Benchmark for C15 Laves phase BaPt2

Lattice constant a: calculated: r²SCAN 7.989 Å; PBEsol 7.892 Å | measured: 7.92 Å (powder); 7.904 Å (MgCu2 type); 7.947 Å (C15)